We ran DFT (r2SCAN) on Mg2OS in I-42d and found that its mean atomic volume is 16.4 Å3/atom.

We ran r2SCAN-L on GaAl2BP4 in P3m1 and found that its mean atomic volume is 18.2 Å3/atom.

When Na2NiZnO4 in P2/m (-2.4% uniaxial strain along [100]) is calculated with PET-MAD-S 1.6 (machine-learned potential), the mean atomic volume is 9.9 Å3/atom.

When OZr3 in R-3c is calculated with rSCAN, the mean atomic volume is 17.9 Å3/atom. Measurements on it find a volume of 17.83 Å³/atom (diffraction).

When LaZn5P in P4/mmm is calculated with BEEF-vdW, the mean atomic volume is 21.2 Å3/atom.

When Au2Cs2KP2Rb in Pm (at 2 gigapascals) is calculated with DFT-LDA, the mean atomic volume is 27.7 Å3/atom.

When Cs2F6GaNa in Fm-3m is calculated with SevenNet-0 (machine-learned potential), the mean atomic volume is 17.2 Å3/atom.

When AgAl4CuIr2 in P4mm is calculated with PET-OMat-S (machine-learned potential), the mean atomic volume is 14.4 Å3/atom.

We ran DFT (PBEsol) on SrHfO3 in Cmcm (+2% biaxial strain in the (001) plane) and found that its mean atomic volume is 13.9 Å3/atom.

When Gd2O7Si2 in C2/m (biaxial ε∥ = +1.5%, (100) plane) is calculated with rigid-ion Morse (force field), the mean atomic volume is 13.8 Å3/atom. Measurements on unstrained Gd2O7Si2 (P-1) find a volume of 12.29 Å³/atom (diffraction).

We ran DFT (PBEsol) on lonsdaleite-type Sn and found that its mean atomic volume is 34.7 Å3/atom. In experiments on Sn (I41/amd), the volume is 27.06 Å³/atom (298 K, diffraction).

When ordered Sc0.5Al0.5N in P2/m is calculated with DFT (r2SCAN), the mean atomic volume is 9.9 Å3/atom.

When RbHgScF6 in P312 is calculated with hybrid DFT (HSE06), the mean atomic volume is 19.7 Å3/atom.

We ran DFT (PBEsol) on Au3Cu in Pm-3m and found that its mean atomic volume is 15.7 Å3/atom. Experimentally, Au3Cu (Pm-3m) has a volume of 15.76 Å³/atom (diffraction).

We ran DFT (r2SCAN) on AuNb6Ru in Pm-3 and found that its mean atomic volume is 17.4 Å3/atom.

We ran hybrid DFT (HSE06) on Ga2Ge2Y in I4/mmm and found that its mean atomic volume is 20.5 Å3/atom.